NiSiO$_{3}$ [R$\bar{3}$], [0001] axis strained uniaxially by -0.75% by PBEsol -> atomic volume 8.6 Å3/atom
Al$_{3}$GaP$_{3}$N [Pmm2] by HSE06 (remark: doubtful: it includes the strain energy of another functional's geometry) -> formation energy per atom -0.67 eV atom⁻¹
intermetallic BaAu [R$\bar{3}$m], lattice fixed to that of BaIr by HSE06 (remark: doubtful) -> minimum optical phonon frequency ω$_{min}$ at the Γ point (imaginary modes negative) 49.08 cm^-1
AgNCO [P2$_{1}$/m] by HSE06+D3 -> computed lowest direct bandgap 4.650 eV
Ta2NbMo3 [R-3m] by PBEsol -> density of electronic states g(E) within roughly 0.2 eV on either side of the Fermi level 0.745 states/eV per atom, G$_{H}$ 71.54 GPa, VRH Young's modulus 194.8 GPa, elastic tensor component C$_{11}$ 342.0 GPa, elastic tensor component C$_{12}$ 197.9 GPa, elastic tensor component C$_{13}$ 175.0 GPa
Mg$_{2}$Pb$_{3}$S$_{3}$Se$_{2}$ [R3m] by OFR2 -> hole conductivity effective mass (directional harmonic mean) 0.251 mₑ
TiCr$_{5}$Se$_{6}$ (titanium chromium selenide) [P$\bar{3}$1m] by r2SCAN (remark: doubtful) -> formation energy per atom -0.76 eV atom⁻¹
intermetallic VNi$_{5}$ [F$\bar{4}$3m] by r2SCAN+rVV10 -> formation energy per atom 0.01 eV atom⁻¹
CdZn2Ga [P4/mmm] by r2SCAN -> c-axis resistivity–mean free path product 20.50 10⁻¹⁶ Ω m²
GaCd$_{2}$NaSeS$_{3}$ [Cm] by HSE06 (remark: doubtful: it includes the strain energy of another functional's geometry) -> excess enthalpy over a mechanical mixture of I$\bar{4}$2m NaCd$_{2}$GaS$_{4}$ and I$\bar{4}$2m NaCd$_{2}$GaSe$_{4}$ 2.512 meV atom⁻¹
LaCo$_{2}$Sn$_{2}$B (lanthanum cobalt tin boride) [P4/mmm] by PET-OMat-S (machine-learned potential) (remark: without LO-TO splitting) -> top zone-centre optical mode 390 cm^-1
CsRbLiSb (cesium rubidium lithium antimonide) [P2$_{1}$/m] by r2SCAN -> computed electronic band gap 1.38 eV
TlCdAs$_{3}$O$_{6}$ [R3] by HSE06 -> computed electronic band gap 3.68 eV
NaCoF$_{6}$ (sodium cobalt fluoride) [R$\bar{3}$], lattice fixed to that of NaIrF$_{6}$ by r2SCAN+rVV10 -> total magnetic moment per atom 0.25 μB/atom
AuCu$_{4}$Sb (gold copper antimonide) [F$\bar{4}$3m] by r2SCAN -> mass density 11.04 g/cc, avg. NN distance r$_{NN}$ 2.617 Å, length of lattice vector a 7.013 Å, avg. NN distance at the Sb site (16 neighbors) 2.940 Å
zircon-type YAsO$_{4}$ [I4$_{1}$/amd] by PET-OMAD-S (machine-learned potential) -> B$_{0}$ 133 GPa [lab value: bulk modulus 142 GPa (zircon, powder, 300 K, high-pressure XRD)]
ordered K0.25Rb0.75AgSe [I4mm] by r2SCAN -> atomic volume 27.8 Å3/atom
tetradymite-type Sb$_{2}$SeTe$_{2}$, at 2 gigapascals by rVV10 -> computed electronic band gap 0.00 eV [lab value: Sb2SeTe2 (R-3m) at ambient pressure: band gap 0.34 eV (296 K, optical transmission)]
Ti2AgCu [P4mm], on the lattice of Hf2AgCu by r2SCAN+SOC -> density of electronic states g(E) within roughly 0.2 eV on either side of the Fermi level 0.662 states/eV per atom, average Fermi velocity 3.336 10⁵ m/s
Zr$_{3}$SnSTe$_{7}$ [P3m1] by rVV10 -> atomic volume 31.1 Å3/atom
intermetallic SrCu$_{3}$Zn$_{2}$ [P6/mmm], lattice fixed to that of SrRh$_{3}$Zn$_{2}$ by r2SCAN -> avg. NN distance r$_{NN}$ 2.651 Å, avg. NN distance at the Cu site (8 neighbors) 2.648 Å
Mg$_{6}$SO$_{3}$Se$_{2}$ [P1], at 6 gigapascals by r2SCAN+D3(BJ)-ATM -> mean electronic dielectric constant ε$_{∞}$ 4.260, static refractive index n(0) averaged over directions 2.064
VHfCSi [Pmn2$_{1}$] by optB88-vdW -> computed electronic band gap 0.00 eV
Ga$_{7}$P$_{6}$Sb [R3m] by r2SCAN -> minimum optical phonon frequency ω$_{min}$ at the Γ point (imaginary modes negative) 38.02 cm^-1